2H-SiC [P6_3mc], C(Si)× defect, under -0.75% of biaxial strain in the (0001) plane, 36-atom cell by GFN1-xTB (tight binding) -> computed widest DOS gap near the Fermi level EF 2.304 eV, computed HOMO-LUMO gap 2.304 eV; vs experiment: undoped SiC (2H, P63mc): band gap = 3.2 eV
TiZrO4 (010) surface [P2_1/m], 5.8 Å film by DFT-r2SCAN -> computed Eg (direct) 4.506 eV; vs experiment: bulk TiZrO4 (alloy, Pbcn): band gap = 3.65 eV (diffuse reflectance at room temperature)
SiSn [P3m1], Al(Si) defect (next to 4 Si), 1 in 12 by DFT-PBEsol -> substitutional energy -0.29 eV
SnPdAg2 (100) surface [Pmmn], 9.2 Å film by DFT (LDA) -> work function Φ 4.94 eV
Rh3Te2 (100) surface [Cmcm], 5.5 Å film by DFT-PBE -> work function Φ 4.76 eV
SiO2 [C2], Al(Si) defect (site 3 of 4), 12.5% Al by DFT (LDA) -> net spin magnetic moment per cell 1 μB, highest spin moment of any atom 0.253 μB
PdLaKO3 (100) surface [C2/m], 13.0 Å film by PBE0@PBE -> computed band-gap energy 2.82 eV
Sb2S3 [R-3m] by PBE+D3(BJ) (remark: doubtful: the gap is so narrow that the bands may be inverted) -> electron band mass 0.17 mₑ
Ag2Li [P2/m], V(Li)× defect, 24-atom cell, Li-rich by BLYP (remark: doubtful: it includes the strain energy of another functional's geometry) -> defect formation energy 0.85 eV
Si5C [I-4m2] by GFN1-xTB (tight binding) -> density of states within about 0.4 eV of the Fermi energy 0.087 states/eV per atom
Zn6P3IBr2 [P31m] by DFT-r2SCAN -> Zn2PI–Zn2PBr mixing energy (P3m1 endmembers as reference) -2.968 meV/atom
Al2Mo3C [P4_132], V(Mo)× defect, 24-atom cell by DFT-PBEsol -> density of states within about 0.4 eV of the Fermi energy 0.549 states/eV per atom
PbSi2 (11-20) surface [P3m1], 6.3 Å film by DFT-PBE -> density of states within about 0.2 eV of the Fermi energy 0.316 states/eV per atom
P2Se3 [P2_1/c] by DFT-HSE06 -> computed band-gap energy 2.15 eV
ZnMg3O4 [Pm-3m], Ga(Zn) defect, 1 in 4 by DFT-PBE (remark: doubtful) -> net spin magnetic moment per cell 0.327 μB, highest spin moment of any atom 0.049 μB
NbN, (10-10)-cut slab, about 10 Å thick, with Mo for the outermost Nb by DFT-HSE06 (remark: doubtful: this k-mesh is coarse for a metal) -> work function Φ 3.52 eV
NbTaLi2O6 (11-20) surface [R-3], 10.4 Å film by DFT-PBE (remark: doubtful: the cells may differ in a second way, such as a distortion that only some of them made, so their differences needn't come from the stated change) -> average nearest-neighbor distance ⟨dNN⟩ 1.905 Å
Sn2SSe [R-3m] by PET-OMAD-S (machine-learned potential) -> heat of formation -0.45 eV per atom
TaMoS4 [P-6m2], Ta(Mo)× defect, 24-atom cell by PBE+D3(BJ) -> density of states within about 0.4 eV of the Fermi energy 0.449 states/eV per atom
TiZr2HfSi4 [Pm], V(Si)× defect (site 1 of 4), 32-atom cell, from the pure elements by DFT-r2SCAN -> defect formation energy 2.77 eV
Li5Sn2 [R-3m], neutral Li vacancy (next to 4 Li and 4 Sn), 28-atom cell by DFT-PBE -> density of states within about 0.4 eV of the Fermi energy 0.197 states/eV per atom
NbGaO4 (010) surface [Cmmm], 13.4 Å film by RPBE -> ionization energy 6.97 eV
body-centered cubic Nb (001) surface, 16.5 Å film by PET-MAD-S 1.6 (machine-learned potential) -> surface energy per unit area 2.51 J/m^2; vs experiment: Nb (Im-3m): mean surface energy = 2.1 J/m² (high temperature, printed temperature unit doubtful)
Si2CGe [R3m], (11-20) surface, 8.4 Å film by DFT-PBEsol -> surface energy per unit area 0.63 J/m^2
Mg2CaCl6 [C2/m], sheet, 2 layers by PET-OMat-S+D3(BJ) (machine-learned potential) -> energy of cleavage 0.21 J/m^2
delafossite InCuO2 (10-10) surface [R-3m], 5.7 Å film by DFT-PBEsol -> average nearest-neighbor distance ⟨dNN⟩ 1.861 Å, film thickness measured between the outermost atomic centers 5.168 Å, smallest interatomic separation 1.722 Å
HfTiC [R3m], (11-20) surface, 4.7 Å film by DFT-PBEsol -> work function Φ 3.35 eV
Ir2RuWO8 [Cmmm], V(Ir)× defect, 24-atom cell, from the pure elements by DFT-PBE -> defect formation energy 0.53 eV
Mg4ZnCd3Te8 [R3m] by DFT-PBEsol -> theoretical density 4.791 g/cc, average nearest-neighbor distance ⟨dNN⟩ 2.742 Å, lattice parameter a 9.071 Å, c-axis length 22.19 Å, mean interatomic distance between cadmium and its 4 nearest neighbouring atoms 2.808 Å, mean interatomic distance between zinc and its 4 nearest neighbouring atoms 2.669 Å
MoV3O6 [R3] by DFT-r2SCAN (remark: doubtful) -> volume 10.3 Å³ per atom
Be3Cu [C2/m] by DFT-PBEsol -> density of states within about 0.2 eV of the Fermi energy 0.156 states/eV per atom
Pt3NiGe2Si2 [Pm] by PET-OMat-S (machine-learned potential) -> bulk elastic modulus 148 GPa